First-principles data

According to RPBE, the (100) surface of tetragonal BaFe<sub>2</sub>As<sub>2</sub> (d<sub>slab</sub> = 11.7 Å) (remark: doubtful) has a work function of 3.65 eV. Experimentally, BaFe2As2 (122-type iron arsenide, I4/mmm) has a work function of 1.8 eV ((001) face, photoemission spectroscopy).

According to PBE, grossite CaAl<sub>4</sub>O<sub>7</sub> has a mean distance from Al to its 4 nearest neighbours of 1.782 Å.

At the PBEsol level, the (001) surface of orthorhombic SrCaSi in No. 62 (d<sub>slab</sub> = 18.0 Å) shows a surface energy of 0.71 J/m².

According to r²SCAN, cubic ordered CdSe<sub>0.25</sub>S<sub>0.75</sub> in No. 215 has a shear modulus (Hill average) of 16.55 GPa, a Young's modulus (Hill average) of 45.33 GPa, an energy of mixing from CdSe and CdS in the F-43m structure of 4.455 meV/atom, a Poisson's ratio (Hill average) of 0.369, a longitudinal speed of sound in a polycrystal of 4.030 km/s and a transverse speed of sound in a polycrystal of 1.833 km/s.

According to mBJ, the V<sub>Al</sub><sup>×</sup> defect in orthorhombic AlGa<sub>2</sub>N<sub>3</sub> in No. 44 (30 atoms per supercell) has a net spin moment of the cell of 3 μB and a largest spin moment on one atom of 0.539 μB.

At the PET-OMat-S (machine-learned potential) level, the Zn<sub>Al</sub> defect (site 3 of 5) in rhombohedral NiCuAl<sub>5</sub> in No. 160 (sublattice concentration 1/20) shows a substitution energy of 0.06 eV.

According to PBE+D3(BJ), hexagonal InS in No. 187 has a lattice constant a of 3.880 Å and a lattice constant c of 16.07 Å.

At the LAK level, the V<sub>Pt</sub><sup>×</sup> defect in hexagonal Sr<sub>2</sub>PtAgAs<sub>2</sub> in No. 187 (vs. pure elements, 24 atoms/cell) (remark: doubtful: it includes the strain energy of another functional's geometry) shows a defect formation energy of 1.11 eV.

According to PBE0@PBE, a sheet of SiP has a calculated widest gap near the Fermi level of 3.337 eV and a calculated gap between filled and empty levels of 3.337 eV.

According to PET-MAD-S 1.6 (machine-learned potential), the In<sub>Nb</sub> defect in tetragonal ordered Nb<sub>0.25</sub>Ta<sub>0.75</sub>O<sub>2</sub> in No. 123 (sublattice concentration 1/4) (remark: doubtful: it relaxed to a cell whose proportions differ from the given one's by over 8%) has a substitution energy of 1.18 eV.

According to PBEsol, the (100) surface of monoclinic Ti<sub>2</sub>BC in No. 11 (d<sub>slab</sub> = 8.7 Å) has a surface energy of 1.87 J/m².

At the HSEsol level, the (0001) surface of A-type Y2O3 in P-3m1 (5.8 Å film) shows a calculated smallest direct gap of 5.559 eV. When bulk Y2O3 (Ia-3) is measured, the band gap is 5.7 eV.

At the LDA level, the (10-10) surface of ReRu in P-3m1 (9.5 Å film) (remark: doubtful: it includes the strain energy of another functional's geometry) shows a surface energy of 3.44 J/m².

At the PBEsol level, the (100) surface of TiSi2-type TiGe<sub>2</sub> (d<sub>slab</sub> = 11.2 Å) shows a work function of 4.09 eV.

At the PBE+D3(BJ) level, the I<sub>Te</sub> defect (site 1 of 5) in monoclinic BiSb<sub>3</sub>SeTe<sub>5</sub> in No. 8 (sublattice concentration 1/15) shows a lattice constant a of 7.536 Å, a lattice constant b of 4.284 Å, a lattice constant c of 19.62 Å, a mean distance from the doped site to its 3 nearest neighbours of 3.197 Å and a change in volume per atom of 1.104 %.

At the PBEsol level, the B<sub>C</sub> defect (site 1 of 2) in monoclinic Si<sub>3</sub>CGe<sub>2</sub> in No. 8 (sublattice concentration 1/6) shows a substitution energy of -0.61 eV.

According to TPSS, rhombohedral Ga<sub>5</sub>N<sub>2</sub>P<sub>2</sub>As in No. 160 has a density of states within about 0.4 eV of the Fermi level of 0.068 states/eV per atom.

According to PET-OMat-S (machine-learned potential), cubic HgTe in No. 216 has a bulk modulus of 36 GPa. Experiment gives it a bulk modulus of 43 GPa (zincblende).

At the r2SCAN0 level, the (100) surface of monoclinic CoP<sub>2</sub> in No. 14 (d<sub>slab</sub> = 10.1 Å) (remark: doubtful: the step to a band edge, which was taken from another method's bands, may not hold here) shows a calculated band gap of 1.35 eV. In the lab, bulk CoP2 (P21/c) shows a band gap of 0.34 eV (powder, temperature dependence of resistivity).

According to PBEsol, the (100) surface of orthorhombic RhGe in No. 62 (d<sub>slab</sub> = 8.6 Å) (remark: doubtful: it includes the strain energy of another functional's geometry) has a surface energy of 2.26 J/m².

At the PBE level, orthorhombic Ba<sub>2</sub>HfZrSO<sub>5</sub> in No. 74 shows an energy of formation of -3.00 eV per atom.

At the r2SCAN+D3(BJ)-ATM level, the P<sub>C</sub> defect (next to 3 Nb and 1 Si) in hexagonal NbSiC<sub>2</sub> in No. 186 (sublattice concentration 1/16) shows a substitution energy of 0.51 eV.

At the MACE-MPA-0 (machine-learned potential) level, rhombohedral ScAlO<sub>3</sub> in No. 161 shows a shear modulus (Hill average) of 102.8 GPa, a Young's modulus (Hill average) of 259.0 GPa, an elastic constant C11 of 367.7 GPa, an elastic constant C12 of 159.9 GPa, an elastic constant C13 of 91.54 GPa and an elastic constant C33 of 249.0 GPa. When ScAlO3 (perovskite, Pnma) is measured, the shear modulus is 140 GPa (isotropic aggregate).

At the PBE+D3 level, the (010) surface of monoclinic Al<sub>6</sub>As<sub>5</sub>P in No. 8 (d<sub>slab</sub> = 18.1 Å) shows an ionization potential of 5.37 eV.